DFT results

Compound	Symmetry	Case	Theory	Remark	Result	measured
ScCd2N	R-3m	-	r2SCAN meta-GGA	-	volume per atom 19 A^3/atom	-
NbSeS	P3m1	superlattice with 4/4 periodicity	r2SCAN+D3(BJ)	-	calculated bandgap 0.0 eV	-
SnGaIr2	P-6m2	-	r2SCAN meta-GGA	-	mean density of states in a window of roughly ±0.4 eV centred on EF 0.423 states/eV per atom	-
ordered RbAl0.5Ga0.5S2	C2	superlattice with 1/1 periodicity	HSE06 hybrid DFT	-	calculated bandgap 4.1 eV	-
Ga4Se3STe2	Cm	-	r2SCAN meta-GGA	-	volume per atom 28 A^3/atom	-
CoScC2	Amm2	-	HSE06 hybrid DFT	-	Debye temperature derived from elastic moduli 666.0 K	-
VHfSe2S2	P-3m1	superlattice with 2/2 periodicity	DFT (PBEsol)	-	magnetic moment 0.2 Bohr magnetons per atom	-
Sn8AuCuNi2	P4/mmm	superlattice with 1/1 periodicity	optB88-vdW	doubtful: it includes the strain energy of another functional's geometry	formation energy from the elements 0.0 eV atom⁻¹	-
Fe3Co	Pmmn	-	HSE12	-	calculated bandgap 0.0 eV	-
zirconium diselenide	R3m	-	rVV10	-	volume per atom 26 A^3/atom	-
copper indium telluride	Pmn2_1	-	r2SCAN meta-GGA	-	calculated bandgap 0.0 eV	CuInTe2 (I-42d): band gap 0.95 eV
Bi2Sn2InTl	Pm	superlattice with 1/1 periodicity	WC	-	calculated bandgap 0.0 eV	-
Pt2CrV	P4/mmm	superlattice with 4/4 periodicity	MACE-MPA-0 (machine-learned potential)	-	formation energy from the elements -0.4 eV atom⁻¹	-
Zn2Sn2Ge2P2BiAs	P1	superlattice with 1/1 periodicity	r2SCAN meta-GGA	-	formation energy from the elements 0.0 eV atom⁻¹	-
GaNiSc	Imma	-	HISS	-	calculated bandgap 0.0 eV	-
U2SbAsSe2	P21/m	2 + 2 superlattice	DFT-LDA	-	mean density of states in a window of roughly ±0.4 eV centred on EF 1.956 states/eV per atom; spin polarization ratio near the Fermi energy 78.90 %; largest local spin magnetic moment μ_spin 2.071 μ_B	-
PtNiGe4	P2/m	superlattice with 1/1 periodicity	SG4	-	mean density of states in a window of roughly ±0.4 eV centred on EF 0.371 states/eV per atom	-
VNiSi	P63/mmc	-	r2SCAN meta-GGA	-	mean density of states in a window of roughly ±0.4 eV centred on EF 0.897 states/eV per atom	-
Al2Si2SbP	Pc	2 + 2 superlattice	PET-MAD-S 1.6 (machine-learned potential)	-	compression modulus 70 GPa	-
RuOsN4	P2/m	superlattice with 1/1 periodicity	DFT (PBEsol)	-	formation energy from the elements 0.3 eV atom⁻¹	-
Sc2AlGaN4	Pm	1 + 1 superlattice	DFT (PBEsol)	-	average distance from Al to its 4 nearest neighbors 1.920 Å; average distance from Ga to its 4 nearest neighbors 1.961 Å	-
WZr2Ge2	P4/mbm	-	DFT (PBEsol)	-	volume per atom 17 A^3/atom	-
aluminum arsenide	P4_2/mnm	-	r2SCAN+D4	-	lowest photon energy hν with α ≥ 10 μm⁻¹ 3.109 eV; R(589 nm) 27.05 %; index of refraction at 589 nm 3.167; Im(ñ) at 589 nm 0.004; index of refraction at 193 nm 1.666; Im(ñ) at 193 nm 2.733	AlAs (F-43m): refractive index 3.18 (at the band-gap energy)
magnesium thioaluminate	I-4	-	HSE06 hybrid DFT	-	volume per atom 22 A^3/atom	MgAl2S4 (Pnma): volume 19.10 Å³/atom (diffraction)